At the GGA-PBEsol level, corundum V2O3 (R-3c, No. 167) (-1.2% uniaxial strain parallel to [0001]) shows a unit-cell edge length a of 4.797 Å, a lattice constant c of 14.06 Å, a crystallographic density D_x of 5.330 g/cm^3, a nearest-neighbor distance averaged over all atoms of 1.944 Å, a d_min(O–first shell) of 1.944 Å and a distance from O to its farthest first-shell neighbor of 2.011 Å. As measured, unstrained V2O3 (corundum, R-3c) has a = 4.952, c = 14.005 Å (298 K). As measured, unstrained V2O3 (karelianite, R-3c) has a density of 5.0216 g/cm³ (X-ray density). According to PBE+U, orthorhombic CsFePO4 (Pna21, No. 33) has a unit-cell edge length a of 9.532 Å, a unit cell dimension b of 9.525 Å and a lattice constant c of 5.570 Å. According to PBE+D3(BJ), monoclinic Sb8Te3Se9 (Pm, No. 6) has a unit-cell edge length a of 11.41 Å, a unit cell dimension b of 4.051 Å, a lattice constant c of 11.96 Å, a crystallographic density D_x of 6.208 g/cm^3, a nearest-neighbor distance averaged over all atoms of 2.726 Å and a β (conventional cell) of 90.30 °. According to r²SCAN, rhombohedral Bi5Sb3 (R3m, No. 160) has a unit-cell edge length a of 8.943 Å, a lattice constant c of 12.12 Å, a crystallographic density D_x of 8.370 g/cm^3, a nearest-neighbor distance averaged over all atoms of 3.005 Å, a d_min(Sb–first shell) of 2.996 Å and a distance from Sb to its farthest first-shell neighbor of 3.005 Å. According to GGA-PBEsol, rhombohedral ScBi2FeO6 (R3, No. 146) (+1.2% equibiaxial strain in (0001)) has a unit-cell edge length a of 5.712 Å, a lattice constant c of 13.93 Å, a crystallographic density D_x of 7.783 g/cm^3, a nearest-neighbor distance averaged over all atoms of 2.066 Å, a d_min(Sc–first shell) of 2.051 Å and a distance from Sc to its farthest first-shell neighbor of 2.191 Å. At the GGA-PBEsol level, tetragonal MnFePdNi5 (P4/mmm, No. 123) shows a unit-cell edge length a of 3.580 Å, a lattice constant c of 7.078 Å, a crystallographic density D_x of 9.345 g/cm^3, a nearest-neighbor distance averaged over all atoms of 2.468 Å, a d_min(Mn–first shell) of 2.532 Å and a distance from Mn to its farthest first-shell neighbor of 2.590 Å. At the r²SCAN level, Zr3Ti2N5 (C2/m) shows a unit-cell edge length a of 10.48 Å, a unit cell dimension b of 3.159 Å, a lattice constant c of 7.740 Å, a crystallographic density D_x of 6.545 g/cm^3, a nearest-neighbor distance averaged over all atoms of 2.175 Å and a β (conventional cell) of 119.6 °. At the GGA-PBEsol level, tetragonal Fe7CoNi6 (P4/mmm, No. 123) (+2.4% uniaxial strain parallel to [001]) shows a unit-cell edge length a of 2.442 Å, a lattice constant c of 25.32 Å, a crystallographic density D_x of 8.815 g/cm^3, a nearest-neighbor distance averaged over all atoms of 2.442 Å, a d_min(Co–first shell) of 2.442 Å and a distance from Co to its farthest first-shell neighbor of 2.500 Å. At the GGA-PBEsol level, monoclinic Ti3PtSi4 (Pm, No. 6) (-1% uniaxial strain parallel to [001]) shows a unit-cell edge length a of 4.938 Å, a unit cell dimension b of 3.731 Å, a lattice constant c of 6.266 Å, a crystallographic density D_x of 6.490 g/cm^3, a nearest-neighbor distance averaged over all atoms of 2.467 Å and a d_min(Ti–first shell) of 2.494 Å. According to PBE+D3(BJ), hexagonal MoVS4 (P-6m2, No. 187) (-2.4% equibiaxial strain in (0001)) has a unit-cell edge length a of 3.069 Å, a lattice constant c of 11.93 Å, a crystallographic density D_x of 4.694 g/cm^3, a nearest-neighbor distance averaged over all atoms of 2.352 Å, a d_min(S–first shell) of 2.322 Å and a distance from S to its farthest first-shell neighbor of 2.382 Å. According to r²SCAN, tetragonal LaBiAl2O6 (I-42m, No. 121) has a unit-cell edge length a of 5.325 Å, a lattice constant c of 7.617 Å, a crystallographic density D_x of 7.656 g/cm^3 and a nearest-neighbor distance averaged over all atoms of 2.021 Å. At the GGA-PBEsol level, tetragonal ZrSeN2S (I-4m2, No. 119) shows a unit-cell edge length a of 3.629 Å, a lattice constant c of 11.82 Å, a crystallographic density D_x of 4.915 g/cm^3 and a nearest-neighbor distance averaged over all atoms of 2.102 Å. According to GGA-PBEsol, orthorhombic CaAl2HfO6 (Imm2, No. 44) has a unit-cell edge length a of 5.209 Å, a unit cell dimension b of 7.395 Å, a lattice constant c of 5.129 Å, a crystallographic density D_x of 6.194 g/cm^3 and a nearest-neighbor distance averaged over all atoms of 1.933 Å. At the GGA-PBEsol level, tetragonal Sc3InN4 (I4/mmm, No. 139) shows a unit-cell edge length a of 4.510 Å, a lattice constant c of 9.057 Å, a crystallographic density D_x of 5.511 g/cm^3 and a nearest-neighbor distance averaged over all atoms of 2.226 Å. According to r²SCAN, ZrTiSi2 (Pmmm) (at 8 GPa) has a unit-cell edge length a of 3.749 Å, a unit cell dimension b of 3.842 Å, a lattice constant c of 4.248 Å, a crystallographic density D_x of 5.299 g/cm^3, a nearest-neighbor distance averaged over all atoms of 2.684 Å and a d_min(Ti–first shell) of 2.684 Å. At the GGA-PBE level, Hf2Nb (P-3m1) (at 4 GPa) shows a unit-cell edge length a of 3.178 Å, a lattice constant c of 14.13 Å, a crystallographic density D_x of 12.09 g/cm^3, a nearest-neighbor distance averaged over all atoms of 2.916 Å, a d_min(Hf–first shell) of 2.954 Å and a distance from Hf to its farthest first-shell neighbor of 3.178 Å. According to GGA-PBEsol, rhombohedral AlCdInO4 (R3m, No. 160) (pressurized to 7.5 GPa) has a unit-cell edge length a of 3.261 Å, a lattice constant c of 26.70 Å, a crystallographic density D_x of 6.448 g/cm^3, a nearest-neighbor distance averaged over all atoms of 1.966 Å and a mean bond length between the Al site and its 5 nearest neighbours of 1.869 Å. At the LDA level, rhombohedral Y2Ni2SiTe (R3m, No. 160) (-2% equibiaxial strain in (0001)) shows a unit-cell edge length a of 4.201 Å, a lattice constant c of 21.80 Å, a crystallographic density D_x of 6.739 g/cm^3, a nearest-neighbor distance averaged over all atoms of 2.538 Å, a d_min(Y–first shell) of 2.443 Å and a distance from Y to its farthest first-shell neighbor of 3.133 Å. At the GGA-PBEsol level, orthorhombic ScInN2 (Pmm2, No. 25) (+0.75% equibiaxial strain in (001)) shows a unit-cell edge length a of 3.262 Å, a unit cell dimension b of 4.620 Å, a lattice constant c of 9.582 Å, a crystallographic density D_x of 6.478 g/cm^3, a nearest-neighbor distance averaged over all atoms of 2.256 Å and a d_min(N–first shell) of 2.206 Å. At the GGA-PBE level, trigonal Zn8S7Se (P3m1, No. 156) (-0.75% equibiaxial strain in (0001)) shows a unit-cell edge length a of 3.842 Å, a lattice constant c of 25.44 Å, a crystallographic density D_x of 4.221 g/cm^3, a nearest-neighbor distance averaged over all atoms of 2.357 Å, a d_min(Zn–first shell) of 2.344 Å and a distance from Zn to its farthest first-shell neighbor of 2.471 Å. At the GGA-PBEsol level, hexagonal KSrCO3F (P-6m2, No. 187) (+1.5% uniaxial strain parallel to [0001]) shows a unit-cell edge length a of 5.226 Å, a lattice constant c of 4.765 Å, a crystallographic density D_x of 3.030 g/cm^3, a nearest-neighbor distance averaged over all atoms of 1.842 Å, a d_min(Sr–first shell) of 2.383 Å and a distance from Sr to its farthest first-shell neighbor of 2.622 Å. As measured, unstrained KSrCO3F (P-6m2) has a = 5.26, c = 4.696 Å. According to r2SCAN+D3(BJ), B2NP (P-6m2) has a unit-cell edge length a of 2.905 Å, a lattice constant c of 7.223 Å, a crystallographic density D_x of 2.096 g/cm^3, a nearest-neighbor distance averaged over all atoms of 1.677 Å, a d_min(B–first shell) of 1.677 Å and a distance from B to its farthest first-shell neighbor of 1.677 Å. According to r²SCAN, BaHgPb (C2/m) has a unit-cell edge length a of 12.22 Å, a unit cell dimension b of 5.328 Å, a lattice constant c of 8.548 Å, a crystallographic density D_x of 9.027 g/cm^3, a nearest-neighbor distance averaged over all atoms of 3.208 Å and a β (conventional cell) of 133.9 °. At the GGA-PBEsol level, YCuSe2 (P21/c) (-1.5% biaxial strain in the (100) plane) shows a unit-cell edge length a of 6.572 Å, a unit cell dimension b of 7.117 Å, a lattice constant c of 6.872 Å, a crystallographic density D_x of 6.448 g/cm^3, a nearest-neighbor distance averaged over all atoms of 2.507 Å and a d_min(Se–first shell) of 2.401 Å. Experiment gives unstrained YCuSe2 (trigonal, P-3) a density of 5.57 g/cm³ (X-ray).